First-principles data

We ran DFT (PBEsol) on Cs₄BeAsP (R3m) and found that its formation enthalpy is -0.4 eV/atom.
When Sc8FeRu3Pd4 (I4/mmm) is calculated with DFT (PBEsol), the atomic volume is 16 Å3/atom.
We ran SevenNet-0 (machine-learned potential) on a neutral N vacancy (site 3 of 3) in ScInGaN3 (C2) (36-atom cell, from the pure elements) and found that its ΔEf is 2.3 eV.
When Ta₄Pt (I4/m) is calculated with PET-OMAD-S (machine-learned potential) (remark: without LO-TO splitting), the ω_max(Γ) is 186 cm⁻¹.
When a Na_Ge center in Sc₅Ge₃ (P6₃/mcm) (1 out of 12) is calculated with DFT-LDA (remark: doubtful: it includes the strain energy of another functional's geometry), the ΔE_sub is 4.5 eV.
We ran PBEsol+SOC on YFeF₆ (Fm-3m) and found that its highest spin moment of any atom is 4.184 Bohr magnetons and its largest absolute orbital contribution to an atom's magnetic moment is 0.012 Bohr magnetons.
When the (11-20) Ag₃Cu surface (P-6m2) (4.2 Å thick film) is calculated with HSEsol (remark: doubtful), the work function is 4.3 eV.
When Zr₈C₄N (R-3m) is calculated with r2SCAN meta-GGA, the density is 6.390 g cm⁻³, the average nearest-neighbor distance ⟨dNN⟩ is 2.296 Å, the cell length a is 6.643 Å, the unit-cell edge length c is 16.15 Å and the average distance from Zr to its 3 nearest neighbors is 2.300 Å.
When the (101) Hf₄NiAl surface (P4/mcc) (4.1 Å thick film) is calculated with r2SCAN meta-GGA, the work function is 3.8 eV.
When the (110) rutile-type SiO₂ surface (8.9 Å thick film) is calculated with HSE06 hybrid DFT, the calculated band gap is 5.6 eV. When bulk SiO2 (P42/mnm) is measured, the optical gap is 8.75 eV (single crystal, 290 K, optical absorption threshold).
When Cd₄Hg₂MgZnTe₈ (P1) is calculated with PET-OMat-S+D3(BJ) (machine-learned potential), the Hill shear modulus is 12.77 GPa, the VRH Young's modulus is 34.62 GPa, the frequency of the highest optical mode at Γ in the computed cell is 258.3 cm⁻¹, the mixing enthalpy with respect to Cm Cd₂HgZnTe₄ and Cm Cd₂HgMgTe₄ is 0.414 meV/atom, the polycrystalline Poisson's ratio ν (Hill average) is 0.355 and the longitudinal sound velocity vl (polycrystalline) is 3.070 km/s.
When zircon-type BiVO₄ is calculated with rVV10, the calculated band gap is 2.6 eV.